Computed values

The (11-20) surface of KRuTeO6 in P312 (5.2 Å film) was studied in HSE06 (remark: not the ground state), where its largest local spin magnetic moment μ_spin equals 0.441 Bohr magnetons.
rhombohedral Mn2InTaO6 in R3, #146 was studied in r²SCAN+rVV10, where its largest local spin magnetic moment μ_spin equals 4.294 Bohr magnetons.
orthorhombic BaCu3O4 in Cmmm, #65 was studied in WC (remark: doubtful), where its largest local spin magnetic moment μ_spin equals 0.023 Bohr magnetons.
Within PBEsol, a (100) slab of tetragonal Cs2AuMnBr6 in I4/mmm, #139 (15.4-Å-thick slab) is found to have a largest local spin magnetic moment μ_spin of 3.731 Bohr magnetons.
TlCrOsO6 in P312 was studied in PBEsol+U, where its largest local spin magnetic moment μ_spin equals 2.687 Bohr magnetons.
A P_S center (site 1 of 3) in hexagonal BeLa3LuS7 in P6_3, #173 (on 1 of 14 sublattice sites) was studied in r2SCAN, where its largest local spin magnetic moment μ_spin equals 0.308 Bohr magnetons.
A neutral H_i center in orthorhombic ordered Rb0.8K0.2I in Immm, #71 (supercell of 30 atoms) was studied in MN15-L (remark: doubtful: differences from other cells or methods may come from unequal k-meshes, smearings or other settings), where its largest local spin magnetic moment μ_spin equals 0.299 Bohr magnetons.
Sn substituting for Ni in InNiO3 in R3c (1 in 8) was studied in mBEEF, where its largest local spin magnetic moment μ_spin equals 1.374 Bohr magnetons.
Within PBEsol, weberite-type Gd3TaO7 in C222_1, #20 is found to have a largest local spin magnetic moment μ_spin of 6.868 Bohr magnetons.
orthorhombic Ni2AsPO8 in Imm2, #44 was studied in WC, where its largest local spin magnetic moment μ_spin equals 0.835 Bohr magnetons.
Mo substituting for Zr in SrZrO3 in Pnma (25% Mo) was studied in DD-RSH-CAM (remark: doubtful: differences from other cells or methods may come from unequal k-meshes, smearings or other settings), where its largest local spin magnetic moment μ_spin equals 1.276 Bohr magnetons.
Within HSE06, ScVO3 in R3c is found to have a largest local spin magnetic moment μ_spin of 1.855 Bohr magnetons.
Within HSE06, a (11-20) slab of rhombohedral CsCrSe2 in R-3m, #166 (7.7-Å-thick slab) is found to have a largest local spin magnetic moment μ_spin of 3.303 Bohr magnetons.
Within HISS, a N_O center (next to 2 Cu and 2 Mg) in orthorhombic MgCu2O4 in Imma, #74 (6.25% N substitution) is found to have a largest local spin magnetic moment μ_spin of 1.159 Bohr magnetons.
Within HSE06, a Ta_Zn center in wurtzite ZnSe in P6_3mc, #186 (4.17% Ta substitution) (remark: doubtful: the k-mesh, or the interpolation on it, may be too coarse) is found to have a largest local spin magnetic moment μ_spin of 1.376 Bohr magnetons.
A (100) slab of monoclinic VAlO3 in P2_1/m, #11 (9.8-Å-thick slab) was studied in r2SCAN (remark: not the ground state), where its largest local spin magnetic moment μ_spin equals 1.700 Bohr magnetons.
A N_O center in tetragonal Cs2OsO2F4 in I4/mmm, #139 (on 1 of 8 sublattice sites) was studied in r2SCAN (remark: doubtful: two programs disagree under PBEsol), where its largest local spin magnetic moment μ_spin equals 0.849 Bohr magnetons.
Within PBEsol+SOC, orthorhombic FePO4 in C222_1, #20 (remark: not the ground state) is found to have a largest local spin magnetic moment μ_spin of 3.959 Bohr magnetons and a largest orbital moment magnitude on any atom of 0.015 Bohr magnetons. When FePO4 (Pnma) is measured, the ordered moment is 4.15 μB (for Fe, at 2 K, by neutron diffraction, on a powder).
Within r2SCAN, cubic Fr2MoAgBr6 in Fm-3m, #225 is found to have a largest local spin magnetic moment μ_spin of 2.532 Bohr magnetons.
Within r2SCAN, a (001) slab of monoclinic MoGe2O6 in C2/c, #15 (10.6-Å-thick slab) is found to have a largest local spin magnetic moment μ_spin of 0.519 Bohr magnetons.
A 2D form of CuGeO3 was studied in BLYP, where its largest local spin magnetic moment μ_spin equals 0.599 Bohr magnetons.
A (110) slab of cubic TiMnCoGe in F-43m, #216 (8.1-Å-thick slab) was studied in r2SCAN (remark: doubtful), where its largest local spin magnetic moment μ_spin equals 3.604 Bohr magnetons.
Within HSE06, tetragonal MnRh5Se8 in I-4m2, #119 (remark: doubtful) is found to have a largest local spin magnetic moment μ_spin of 4.172 Bohr magnetons.
PbMnBr4 in P2/m was studied in HSE06+D3, where its largest local spin magnetic moment μ_spin equals 4.580 Bohr magnetons.